Simulation summary

compound	symmetry	system	functional	remark	result	observed
Cu6S4SeTe	P3m1	-	GGA-PBEsol	without LO-TO splitting	highest-frequency Γ mode without LO–TO splitting 337 cm^-1	-
thortveitite-type In2Ge2O7	C2/m, No. 12	-1.5% axial strain along [001] at fixed cross-section	GGA-PBEsol	-	total energy per atom referenced to zero strain 2.188 meV per atom; applied uniaxial stress (σ > 0 for tension) -3.152 GPa	-
HfNbN2	P3m1, No. 156	using the TiNbN2 cell parameters	LDA	-	electronic DOS g(EF) 0.719 states/eV per atom; average Fermi velocity 2.970 10⁵ m/s	-
MnFe2Pd4Ni5	Pmm2, No. 25	-	r²SCAN	-	magnetization M 1.27 μB/atom	-
Mn2SeSO8	Amm2, No. 38	(001) biaxial strain, ε = +2%	GGA-PBE	doubtful	average electron effective mass 1.39 m_e	-
Cr3NbN4	P4/mmm, No. 123	-	GGA-PBE	-	magnetization M 0.98 μB/atom	-
WMoO6	-	2D sheet, in-plane uniaxial ε = +2%, ⊥ shortest lattice translation	GGA-PBEsol	doubtful	ionization energy 8.71 eV	-
CaEuHg	Pnma, No. 62	-	PBE+U	-	largest local spin magnetic moment μ_spin 6.800 Bohr magnetons	-
wurtzite ZnS	P6_3mc, No. 186	-	GGA-PBEsol	-	hole effective mass (harmonic mean over directions) 0.427 m_e	hole mass 1.4 m_e (along c, top)
cubic Laves phase CaPd2	-	pressure: 4.5 GPa	GGA-PBE	without LO-TO splitting	highest-frequency Γ mode without LO–TO splitting 264 cm^-1	-
zinc-blende ZnO	-	-	r²SCAN	-	calculated lowest direct bandgap 1.117 eV	band gap 3.27 eV (zinc blende)
hexagonal TiB2	-	-	GGA-PBEsol	-	mean atomic volume 8.4 Å3/atom	volume 8.59 Å³/atom (diffraction)
B2NP	P3m1, No. 156	-	GGA-PBEsol	-	mean atomic volume 8.7 Å3/atom	-
CaHgOS	P6_3mc, No. 186	(0001) biaxial strain, ε = -0.8%	LDA	-	total energy per atom referenced to zero strain 0.923 meV per atom; average in-plane stress (tensile positive) -0.970 GPa	-
CaLa2TiO6	P2_1/c, No. 14	-0.75% uniaxial deformation along [010]	MACE-MPA-0 (machine-learned potential)	-	mean atomic volume 13.8 Å3/atom	-
Zn2SSe	Pmn21	+1.6% biaxial strain in the (010) plane, other dimensions held	HSE06@PBE	-	calculated lowest direct bandgap 2.496 eV	-
Au2Cu2InSb	I4mm, No. 107	-	r²SCAN	-	ΔEf -0.09 eV/atom	-
V2MnCoAs2	R3m, No. 160	-	GGA-PBE	-	calculated lowest direct bandgap 0.175 eV	-
B2 RuAl	-	(001) biaxial strain, ε = -3%	GGA-PBE	-	min. optical phonon freq. at Γ (imag. as negative) 323.7 cm^-1	-
BaSb2	P6/mmm, No. 191	-	LDA	-	ΔEf -0.68 eV/atom	-
TiAl3O6	R3	-	GGA-PBEsol	-	electronic DOS g(EF) 0.531 states/eV per atom; spin polarization P close to the Fermi level 100 %; largest local spin magnetic moment μ_spin 0.664 Bohr magnetons	-
Cd3Zn3S5Te	P3m1, No. 156	-	PET-OMAD-S (machine-learned potential)	-	ΔEf -0.63 eV/atom	-
NaLiCr2F8	Immm, No. 71	-	GGA-PBE	-	largest local spin magnetic moment μ_spin 2.767 Bohr magnetons	-
Mg2CdHgTe4	Cm	+0.75% biaxial strain in the (001) plane	GGA-PBEsol	-	average electron effective mass 0.10 m_e	-
Si4GeSn3	P2, No. 3	+1.5% [001]/[010] shear strain	GGA-PBEsol	-	average nearest-neighbour interatomic distance 2.477 Å; shortest bond length from Si to its first coordination sphere 2.403 Å; distance from Si to its farthest first-shell neighbor 2.598 Å	-
rutile SnO2	P4_2/mnm, No. 136	-3% uniaxial deformation along [001]	rigid-ion Morse (force field)	-	total energy per atom referenced to zero strain 12.40 meV per atom; applied uniaxial stress (σ > 0 for tension) -11.17 GPa	-
Cr3Si	Fm-3m, No. 225	(110) biaxial strain, ε = +1%	GGA-PBEsol	-	mass per unit volume 6.693 g/cm3; average nearest-neighbour interatomic distance 2.441 Å; shortest bond length from Cr to its first coordination sphere 2.440 Å; distance from Cr to its farthest first-shell neighbor 2.474 Å; out-of-plane strain ε⊥ for the (110) orientation -0.765 %	unstrained Cr3Si (Pm-3n): density 6.45 g/cm³
Ti2ZrTaSi4	Pm, No. 6	-	GGA-PBEsol	doubtful: it includes the strain energy of another functional's geometry	ΔEf -0.80 eV/atom	-
FeZnCr4O8	Cm, No. 8	-	PBE+U	-	mean atomic volume 11.0 Å3/atom	-
MnRuAs	P-62m, No. 189	pressure: 6 GPa	GGA-PBE	-	magnetization M 1.31 μB/atom	MnRuAs (P-62m) at ambient pressure: net moment 1.32 μB/atom (from the saturation magnetisation)
MgZn3O4	P3m1, No. 156	(0001) biaxial strain, ε = -3.6%	HSE06@PBE	-	calculated band-gap energy 2.96 eV	MgZn3O4 (alloy, P63mc): band gap 3.83 eV (film, optical absorption)
o-HfO2	Pca2_1, No. 29	-	GGA-PBEsol	-	incompressibility 231 GPa	HfO2 (PbCl2 type, Pnma): bulk modulus 340 GPa